DFT results

formula	symmetry	case	functional	remark	computed direct gap E_g,dir [eV]	experiment
Mo2S3Se	P3m1	-3% uniaxial strain along [0001], other dimensions held	GW (G₀W₀@PBE)	doubtful	1.797	-
Sc2In3AlN6	Pm	+1% uniaxial strain along [100]	DFT-r2SCAN	-	2.164	-
Ba3Al2TiO8	Cm, no. 8	(001) in-plane biaxial strain of +1%	WC	-	2.378	-
ordered Hf0.5Zr0.5O2	Pc, no. 7	-	PBE0@PBE	-	6.982	-
B-Ta2O5	-	-	DFT-PBEsol	-	3.287	Ta2O5 (Amm2): band gap = 4.0 eV (powder, diffuse reflectance)
InGaPAs	P3m1, no. 156	(11-20) in-plane biaxial strain of +0.5%	DFT-PBEsol	-	0.201	-
PbHgS2	R3m, no. 160	at 4.5 GPa	HSE06@PBE	-	1.781	-
TlF	Fm-3m, no. 225	-	HSE06@PBE	-	3.281	-
ScGaAlN3	P3m1, no. 156	[1-100], [11-20] shear strain component = +5.4%	DFT-PBE	-	1.658	-
anatase-type SnO2	-	-	DFT-HSE06	-	3.341	SnO2 (tetragonal, P42/mnm): band gap = 3.54 eV (300 K)
Hf2SnSiO8	I-4m2, no. 119	+2.4% axial strain along [110] at fixed cross-section	DFT-PBE	-	3.230	-
MgSiO3	C2/m, no. 12	-	DFT-r2SCAN	-	5.485	MgSiO3 (enstatite, Pbca): band gap = 8.8 eV (300 K, normal-incidence specular reflectance)
GaAl6PAs6	Cm, no. 8	-	DFT-PBEsol	-	1.546	-
LiAuTa2O6	R3, no. 146	-	DFT-PBEsol	-	1.778	-
NbCl5	I4/m, no. 87	-	r²SCAN+D3(BJ)-ATM	-	2.021	NbCl5 (C2/m): band gap = 2.7 eV
BaPbZr2O6	Pmm2	-	PW91	-	3.437	-
KSbN2O8	R-3, no. 148	(0001) in-plane biaxial strain of +3%	PBEsol0	-	4.354	-
gamma-Si3N4	-	(001) in-plane biaxial strain of +1%	r²SCAN+rVV10	-	3.779	unstrained Si3N4 (c (cubic), Fd-3m): band gap = 4.8 eV
ordered Ga0.75Al0.25N	P3m1, no. 156	-	HSE06@PBE	-	3.663	Ga0.75Al0.25N (alloy, P63mc): band gap = 3.95 eV (film, 106 nm, 300 K, spectroscopic ellipsometry)
LaLuY2O6	Pm, no. 6	-	HSE06@PBE	-	5.843	-
WMo3S8	Imm2	-	r²SCAN+rVV10	-	1.632	-
sinoite (Si2N2O)	-	+2% axial strain along [100] at fixed cross-section	DFT-HSE06	-	6.209	-
Ga4SbP3As2	Cm	-	PBE0@PBE	-	1.474	-
NaAu3S2	C2/m, no. 12	-	optB88-vdW	-	1.083	-
ordered W0.25Mo0.75Se2	Pmm2, no. 25	+2.25% axial strain along [100] at fixed cross-section	HSE06@PBE	-	1.602	-
GeSi2C3	P63mc, no. 186	-	DFT-HSE06	-	4.250	-
Sc2GaY2N5	I4/mmm, no. 139	uniaxial strain ε = +1% along [100]	DFT-PBEsol	doubtful: the gap is so narrow that the bands may be crossed or inverted	0.133	-
RbPbI2Br	Pmmm, no. 47	at 8 GPa	DFT-HSE06	-	1.810	-
Li3Cu5O4	C2, no. 5	same cell size and shape as In3Cu5O4	PBEsol+D3(BJ)	doubtful: a control may not isolate what it is meant to, or may not be quite as described	1.295	-
ScAlO3	P4/mbm	-	MS2	-	2.663	-
Li2SrSnS4	I-42m	+1.2% uniaxial strain along [100]	HSE06@PBE	-	3.566	unstrained Li2SrSnS4 (I-42m): band gap = 3.1 eV (powder, optical absorption edge)
Sr2PbSnO6	C2/m, no. 12	-	HSE06@PBE	-	1.849	-